With r2SCAN+rVV10, we obtain for a sheet of HfTe5 (Cm) (1 layer) a calculated direct gap Eg,dir of 0.863 eV. In experiments on bulk HfTe5 (Cmcm), the band gap is 0.02 eV (single crystal, Arrhenius fit of resistance).
Calculations on the (1 1 0) facet of Zn2SeTe (I-42d, #122) (film thickness 14.5 Å) with HSE06 yield a calculated direct gap Eg,dir of 2.518 eV. As measured, bulk ZnSe0.5Te0.5 (alloy, F-43m) has a band gap of 2.3 eV.
With HSEsol, we obtain for the (1 0 0) facet of Ag2GeSTe2 (Cmc21, #36) (film thickness 13.0 Å) a calculated direct gap Eg,dir of 1.145 eV.
With HSE06, we obtain for IrSb2 (P21/c, #14) a calculated direct gap Eg,dir of 1.099 eV.
Calculations on a sheet of Mo2SeS3 (Pm) (2 layers) with GW (G0W0@PBEsol) yield a calculated direct gap Eg,dir of 2.017 eV.
Calculations on a 2D slab of HfSeH2 (R-3m, #166) (number of layers: 3) with HSE06+D3 yield a calculated direct gap Eg,dir of 1.587 eV and a reciprocal of the direction-averaged inverse hole effective mass of 0.440 m_e.
With BEEF-vdW, we obtain for the (1 0 0) facet of Zn5S4Te (I-4, #82) (film thickness 17.4 Å) a calculated direct gap Eg,dir of 1.605 eV.
Calculations on K2HSBr (P21/m) with HSE12s yield a calculated direct gap Eg,dir of 4.593 eV.
Calculations on the (110) surface of Al2SiSe (I-42d) (10.1 Å film) with HSE06 yield a calculated direct gap Eg,dir of 1.183 eV.
Calculations on the (110) surface of Li2Ta3N5 (C2/m) (7.7 Å film) with HSE06 yield a calculated direct gap Eg,dir of 0.597 eV.
With HSE06, we obtain for the (11-20) facet of Cd2NaCsSb2 (P-3m1, #164) (film thickness 4.8 Å) a calculated direct gap Eg,dir of 1.335 eV.
With N12-SX, we obtain for the (1 1 0) facet of PbKF2Br (Cmcm, #63) (film thickness 10.8 Å) a calculated direct gap Eg,dir of 4.966 eV.
Calculations on the (0 1 0) facet of CdLiRbS2 (C2/m, #12) (film thickness 8.4 Å) with HISS yield a calculated direct gap Eg,dir of 3.229 eV.
With r²SCAN, we obtain for IrSiTe (P21/c, #14) a calculated direct gap Eg,dir of 1.433 eV.
Calculations on PbKP (P63mc, #186) with r²SCAN yield a calculated direct gap Eg,dir of 0.870 eV.
Calculations on the (1 0 0) facet of GaIn4N5 (Imm2, #44) (film thickness 3.4 Å) with r2SCAN+SOC yield a calculated direct gap Eg,dir of 1.752 eV. When Ga0.2In0.8N (alloy, P63mc) is measured, the band gap is 0.98 eV (film, 10 K, photoluminescence).
Calculations on the (1 1 0) facet of CoPS (Pmn21, #31) (film thickness 13.3 Å) with SCAN+rVV10 yield a calculated direct gap Eg,dir of 0.445 eV.
With r2SCAN+rVV10, we obtain for a 2D slab of TiHf3S4Se4 (Cm, #8) (layer number N = 1) a calculated direct gap Eg,dir of 0.560 eV.
Calculations on the (1 0 0) facet of ZnHg2O3 (Cmc21, #36) (film thickness 5.3 Å) with HSE06 yield a calculated direct gap Eg,dir of 3.195 eV.
With HSE06, we obtain for a 2D slab of BiSb2GaSe6 (Cm, #8) (layer number N = 1) a calculated direct gap Eg,dir of 1.296 eV.
Calculations on the (1 0 0) facet of CaRbCl3 (I4/mcm, #140) (film thickness 14.7 Å) with HSE06 yield a calculated direct gap Eg,dir of 6.153 eV.
Calculations on the (1 1 0) facet of cubic AlNaCs2F6 (film thickness 9.1 Å) with PBEsol yield a calculated direct gap Eg,dir of 5.415 eV.
With r²SCAN, we obtain for Sr2Ca2SbBiO (I4mm) a calculated direct gap Eg,dir of 1.270 eV.
Calculations on the (110) surface of Li2O (P42/mnm) (12.1 Å film) with HISS yield a calculated direct gap Eg,dir of 3.814 eV.
Calculations on Pb3SeTe2 (P4/nmm, #129) with HSE06 yield a calculated direct gap Eg,dir of 0.890 eV.
Calculations on BaScAuS3 (Cmcm) with HISS yield a calculated direct gap Eg,dir of 2.481 eV and a reciprocal of the direction-averaged inverse hole effective mass of 0.653 m_e.
Calculations on a sheet of Na2ZrCl6 (R-3) (3 layers) with LDA yield a calculated direct gap Eg,dir of 3.616 eV.
Calculations on Cd3Mg2STe4 (Imm2, #44) with HSE06 yield a calculated direct gap Eg,dir of 1.818 eV.
Calculations on the (1 0 1) facet of tetragonal CdAg2I4 (I-42m, #121) (film thickness 17.0 Å) with LDA yield a calculated direct gap Eg,dir of 1.920 eV.
Calculations on KNCO (R3m, #160) with HISS yield a calculated direct gap Eg,dir of 6.712 eV.
With HSEsol, we obtain for the (0 1 0) facet of K4CsH5 (C2/m, #12) (film thickness 8.1 Å) a calculated direct gap Eg,dir of 3.334 eV.
Calculations on the (11-20) facet of Cd4BeSSe4 (R3m, #160) (film thickness 8.2 Å) with N12-SX yield a calculated direct gap Eg,dir of 2.532 eV.